wurtzite InN (P6$_3$mc, #186), (0001) in-plane biaxial strain of -0.75% | PBEsol | lowest optical phonon at the zone centre (negative if imaginary): 81.61 cm⁻¹
K-In-Bi compound K$_3$In$_3$Bi$_2$ (P$\bar{6}$m2, #187) | PET-OMat-S (machine-learned potential) | energy of formation: -0.12 eV per atom
Pb$_3$GeTe$_4$ (Cm, #8), at 3 gigapascals | GLLB-SC | hole mass (harmonic mean over directions): 0.122 m_e
SnCd4SeTe4 (R3m) | PET-OMAD-S (machine-learned potential) | volume: 26.7 Å³ per atom
tungsten tin sulfide (WSnS$_4$) (Pmma, #51), +1% uniaxial deformation along [010], cell otherwise fixed | PBE+D3(BJ) (remark: doubtful) | density of states within about 0.4 eV of the Fermi level: 0.311 states/eV per atom
tantalum molybdenum carbide (Ta$_5$MoC$_6$) (C2/m, #12), at 20 gigapascals | PBEsol | volume: 10.3 Å³ per atom
Ru-Mo compound RuMo (P$\bar{6}$m2, #187) | r²SCAN | volume: 14.6 Å³ per atom
Fe-Co-Pt-Ir compound Fe$_2$CoPt$_2$Ir$_3$ (Pmm2, #25), (010) in-plane biaxial strain of -3% | PBEsol | volume: 12.9 Å³ per atom
InAlO3 (Cm), -3% biaxial strain in the (001) plane, other dimensions held | PBEsol (remark: doubtful) | energy relative to the unstrained cell: 16.43 meV/atom
indium aluminum antimonide (In$_2$AlSb$_3$) (P3m1, #156) | PBE | computed smallest direct gap: 0.200 eV
lead hafnium tin oxide (Pb$_2$HfSnO$_6$) (Pmm2, #25) | PBEsol | mean electron mass: 0.33 electron masses
GaBNP (P$\bar{6}$m2, #187), (0001) in-plane biaxial strain of -2.4% | PBE+D3(BJ) | lattice constant a: 3.122 Å | lattice constant c: 6.711 Å | density: 3.679 g/cm³ | mean distance to the nearest neighbour: 1.803 Å | shortest distance from P to its first shell of neighbours: 1.803 Å | longest distance from P to its first shell of neighbours: 1.803 Å
Na2La2Ti3O10 (I4/mmm), at 4 GPa | r²SCAN (remark: doubtful) | hole mass (harmonic mean over directions): 1.495 m_e
SiSe$_2$ (Ibam, #72), -3.6% uniaxial deformation along [001], cell otherwise fixed | HSE03 | computed band gap: 2.10 eV [experimental value: unstrained SiSe2 (phase not stated): band gap = 2.4 eV]
potassium lanthanum silicide (KLaSi$_4$) (Pmmm, #47), +3% biaxial strain in (100), no Poisson relaxation | RPBE+D3 | density of states within about 0.2 eV of the Fermi level: 0.414 states/eV per atom
CoCrS$_2$I$_2$, two-dimensional structure | optB88-vdW | net moment: 0.50 μB per atom
Fe$_2$PBr (P4mm, #99), AFM, alternating (001) planes | PBE+D3(BJ) | density of states within about 0.4 eV of the Fermi level: 0.748 states/eV per atom | largest spin moment on one atom: 2.164 μB | energy relative to the ferromagnetic start: 17.00 meV per Fe atom
NaInTe2 (I4/mcm) | HSE06@PBE | computed smallest direct gap: 1.492 eV
MoSe2, sheet | HSE06 | computed band gap: 2.10 eV
Cu2InGaO4 (P-3m1) | PBEsol | mean electron mass: 0.46 electron masses
WMoSe4 (P-6m2) | PBE+rVV10L | hole mass (harmonic mean over directions): 1.000 m_e
Al$_3$NP$_2$ (P3m1, #156), (0001) in-plane biaxial strain of +1.5% | PBE | lowest optical phonon at the zone centre (negative if imaginary): 95.33 cm⁻¹
In-Bi compound InBi (Immm, #71), uniaxial [100] strain of +0.5% | PBE+D3 | density of states within about 0.2 eV of the Fermi level: 0.433 states/eV per atom | mean Fermi velocity: 11.60 10⁵ m/s
15R-ZnS, +6.75% shear, axes [11$\bar{2}$0] and [1$\bar{1}$00] | PBE | mean electron mass: 0.17 electron masses [experimental value: unstrained ZnS (phase not stated): electron mass = 0.27 m_e]
Ti4GeC3 (P-43m) | GFN1-xTB (tight binding) | lowest optical phonon at the zone centre (negative if imaginary): 84.97 cm⁻¹
SrPbAsI (Pmm2) | PBE+D3(BJ) | lattice constant a: 4.340 Å | lattice constant b: 5.015 Å | lattice constant c: 8.316 Å | density: 4.556 g/cm³ | mean distance to the nearest neighbour: 2.940 Å
strontium zirconium tin oxide (Sr$_2$ZrSnO$_6$) (Amm2, #38) | PBEsol0 | computed smallest direct gap: 5.438 eV
MgCd5Se3Te3 (P3m1) | PBEsol | computed band gap: 0.35 eV
Ta-Mo-Hg compound Ta$_2$MoHg (Fm$\bar{3}$m, #225), at 4 gigapascals | LDA | volume: 16.8 Å³ per atom
cubic BaTiO$_3$ (Pm$\bar{3}$m, #221), (001) in-plane biaxial strain of +1% | PBE (remark: doubtful) | hole mass (harmonic mean over directions): 1.203 m_e
tin selenide (SnSe) (Fm$\bar{3}$m, #225), constrained to the GeSe lattice | PBEsol | bulk modulus: 123 GPa [experimental value: unstrained SnSe (alpha-SnSe, GeS type, orthorhombic Pnma): bulk modulus = 31.1 GPa (synchrotron powder XRD in DAC)]
Sn$_2$SSe (P3m1, #156) | LDA | density of states within about 0.2 eV of the Fermi level: 0.121 states/eV per atom